DFT results

LaIr₂ [Fd-3m, cubic] / DFT (PBE) / volume 19.3 Å³/atom [expt.: volume 18.92 Å³/atom (diffraction)]